stannite CuZn₂InS₄
functional: r2SCAN
volume per atom: 20 Å^3/atom

wurtzite aluminum nitride, under biaxial strain of -1.5% in the (112̄0) plane
functional: LDA
volume per atom: 10 Å^3/atom
expt.: unstrained AlN (P63mc): volume = 10.43 Å³/atom (diffraction)

Ag2 Hg1 S2 Sn1 Te2 (space group #42)
functional: PBEsol
volume per atom: 28 Å^3/atom

Ca2 La1 Ni1 Sr1 (space group #123)
functional: HISS
volume per atom: 37 Å^3/atom

Sn8CSi (space group I-4)
functional: PBEsol
volume per atom: 28 Å^3/atom

Cr1 F6 Y1 (space group #148), under biaxial strain of -3% in the (0001) plane
functional: PET-OMat-S (machine-learned potential)
volume per atom: 17 Å^3/atom

Pd1 Te1 Y2 (space group #160)
functional: r²SCAN+SOC
volume per atom: 27 Å^3/atom

RbK4CuO2Te (space group P4/mmm)
functional: r2SCAN
volume per atom: 30 Å^3/atom

cinnabar-type cadmium telluride (space group #152), uniaxial [11̄00] strain of +1%
functional: HSE06
volume per atom: 32 Å^3/atom
expt.: unstrained CdTe (F-43m): volume = 34.01 Å³/atom (diffraction)

Mo1 Te8 Ti1 W2 (space group #187), uniaxial [112̄0] strain of -0.75%
functional: rVV10
volume per atom: 27 Å^3/atom

Pd7 Ti1 (space group #139), under biaxial strain of +2.4% in the (100) plane
functional: HSE06
volume per atom: 15 Å^3/atom

In2 Lu3 Y1 Zn2 (space group #115)
functional: r2SCAN
volume per atom: 23 Å^3/atom

F1 H2 Mg1 Rb1 (space group #123)
functional: WC
volume per atom: 14 Å^3/atom

RuPt (space group Pm-3m)
functional: PET-MAD-S 1.6 (machine-learned potential)
volume per atom: 15 Å^3/atom

Ga1 In1 S1 Te2 (space group #9), under biaxial strain of -1.5% in the (001) plane
functional: PET-OMat-S (machine-learned potential)
volume per atom: 32 Å^3/atom

Bi2 S2 Te1 (space group #12)
functional: LDA
volume per atom: 27 Å^3/atom

Ag4 Rh1 (space group #87)
functional: PBEsol
volume per atom: 16 Å^3/atom

H1 Mg2 P1 (space group #166)
functional: TM
volume per atom: 20 Å^3/atom

Ca1 Sb4 Sr1 (space group #2)
functional: HISS
remark: doubtful: it relaxed to a cell whose proportions differ from the given one's by over 8%
volume per atom: 31 Å^3/atom

Cu2In (space group C2/c), -1.2% biaxial strain in the (010) plane
functional: PBEsol
volume per atom: 14 Å^3/atom

Na2YBiTe3Se (space group Pm)
functional: PBEsol
volume per atom: 30 Å^3/atom

As2 Au1 Cs4 Cu1 (space group #12)
functional: r2SCAN
volume per atom: 36 Å^3/atom

Al3 Ir2 Ni1 Ti3 (space group #189), under biaxial strain of +4.5% in the (0001) plane
functional: MACE-MPA-0 (machine-learned potential)
volume per atom: 16 Å^3/atom

Co4CuAgAl2 (space group Cmmm)
functional: optB88-vdW
volume per atom: 12 Å^3/atom

Al3 Rh4 Ti1 (space group #123)
functional: PBEsol
volume per atom: 13 Å^3/atom

Al1 Mg6 Pd2 (space group #164)
functional: r²SCAN+SOC
volume per atom: 18 Å^3/atom

Al2 P1 Sb1 (space group #160), pressurized to 2 GPa
functional: r2SCAN
volume per atom: 24 Å^3/atom

AlCl3 (space group R-3), at 6 GPa
functional: r²SCAN+D3(BJ)
volume per atom: 19 Å^3/atom
expt.: AlCl3 (C2/m) at ambient pressure: volume = 22.09 Å³/atom (diffraction)

Cl2 Cs1 I2 K1 Pd1 (space group #10)
functional: r2SCAN
volume per atom: 38 Å^3/atom

Sb4 Si1 Sn1 Zn2 (space group #82)
functional: MS-B86bl
volume per atom: 30 Å^3/atom

Be1 S5 Zn4 (space group #119), under biaxial strain of +2.4% in the (001) plane
functional: PET-OMAD-S+D3(BJ) (machine-learned potential)
volume per atom: 18 Å^3/atom

half-Heusler YNiBi (space group #216), pressurized to 4 GPa
functional: r2SCAN
volume per atom: 21 Å^3/atom